HSE06 run on PtSiGe in Pmn21 finished: mean atomic volume = 16.6 Å^3/atom
HSE06 run on Zn2MgAl2 in I4/mmm finished: mean atomic volume = 18.1 Å^3/atom
evGW0@r2SCAN run on InGa3As4 in Pm finished: calculated VBM–CBM gap = 0.94 eV [experiment: In0.25Ga0.75As (alloy, F-43m): band gap 1.18 eV (film, strained on GaAs, optical measurement)]
SevenNet-l3i5 (machine-learned potential) run on LiZn2GaSe4 in I-42m finished: formation energy from the elements = -0.81 eV/atom
HISS run on InB3P2Sb2 in P3m1 finished: mean atomic volume = 17.7 Å^3/atom
r2SCAN+D3(BJ)-ATM run on MgZn2Se3 in Imm2 finished: mean atomic volume = 23.6 Å^3/atom
SevenNet-0+D3(BJ) (machine-learned potential) run on Ba2AlTaO6 in Fm-3m finished: lowest zone-center optical phonon frequency (negative if imaginary) = 128.7 1/cm
HSE06 run on Cu2ZnAl in Fm-3m, cell parameters taken from Ir2ZnAl finished: calculated VBM–CBM gap = 0.00 eV
HSE06 run on BaRuCoAs2 in I-4m2 finished: formation energy from the elements = -0.65 eV/atom
GFN1-xTB (tight binding) run on Ge3Si7 in Imm2 finished: mean atomic volume = 22.6 Å^3/atom
vdW-DF-cx run on Sr3VPO8 in R3m, pressure: 10 GPa finished: calculated direct band gap = 3.925 eV
r2SCAN run on calcite calcium carbonate, biaxial ε∥ = +0.75%, (10-10) plane finished: strain component in the direction normal to (10-10) = -0.707 %
r2SCAN run on KPbF3 in Pmmn (remark: doubtful) finished: electron band mass = 0.80 m_0
SevenNet-0 (machine-learned potential) run on Mg2SbAs3 in C2 finished: polycrystalline shear wave velocity = 1.546 km/s, Debye temperature derived from elastic moduli = 174.2 K
LDA run on cubic inverse perovskite Ca3GeO, under uniaxial strain of +1.5% in the [001] direction (remark: without LO-TO splitting) finished: ω_max(Γ) = 377 1/cm
r2SCAN run on Hf4BN3 in Pm-3m finished: lowest zone-center optical phonon frequency (negative if imaginary) = 147.9 1/cm
vdW-DF3-opt2 run on AgTlTe in Cmcm (remark: doubtful: it includes the strain energy of another functional's geometry) finished: relative energy vs. the Pnma polymorph = 13.69 meV atom⁻¹
PET-OMAD-S (machine-learned potential) run on Ga4SnSb2Se in I-42m finished: mean atomic volume = 27.4 Å^3/atom
LDA run on rock-salt lead monotelluride in Fm-3m finished: mean atomic volume = 32.7 Å^3/atom [experiment: volume 33.61 Å³/atom (298 K, diffraction)]
HSE06 run on SrO2 in C2/c, at 2.5 GPa finished: calculated VBM–CBM gap = 5.10 eV
HSE06 run on B2 NiMn in Pm-3m, +1.6% uniaxial strain along [110] finished: net magnetic moment μ = 2.50 μ_B/atom
r2SCAN run on KRbNaInF6 in F-43m finished: mean atomic volume = 15.9 Å^3/atom
PET-MAD-S 1.6 (machine-learned potential) run on Ga4P3As in Amm2 finished: mean atomic volume = 20.8 Å^3/atom
r2SCAN run on Cd5S4Se in Cm finished: lowest zone-center optical phonon frequency (negative if imaginary) = 40.74 1/cm
r2SCAN+rVV10+SOC run on C3IN in P21/m (remark: doubtful: it relaxed to a cell whose proportions differ from the given one's by over 8%) finished: formation energy from the elements = 0.73 eV/atom
r2SCAN-L run on AgRhS2 in R-3m finished: formation energy from the elements = -0.46 eV/atom
HSE06+BSE run on calcite-type zinc(II) carbonate, biaxial ε∥ = -1%, (11-20) plane finished: ground-state direct-exciton binding energy = 1.574 eV, E_opt (first bright exciton) = 6.054 eV, BSE refractive index at 589 nm = 1.843 [experiment: unstrained ZnCO3 (R-3c): refractive index 1.7]
PBEsol run on NiPbO3 in R-3 finished: lowest zone-center optical phonon frequency (negative if imaginary) = 85.22 1/cm
HSE06 run on Ge4RuP4 in P1 finished: formation energy from the elements = -0.31 eV/atom
PBEsol run on Ti2CN4 in P-3m1, cell parameters taken from Hf2CN4 finished: calculated direct band gap = 1.318 eV
r2SCAN+rVV10 run on SnSb2Te4 in R-3m, biaxial ε∥ = +2.4%, (0001) plane finished: strain component in the direction normal to (0001) = -2.765 %
PBEsol+DMFT run on CaCdCu4O6 in Pmm2, -1.5% biaxial strain in the (100) plane finished: largest screened d-shell local moment in the paramagnetic phase = 0.834 μB, largest instantaneous d-shell moment m_inst = 0.935 μB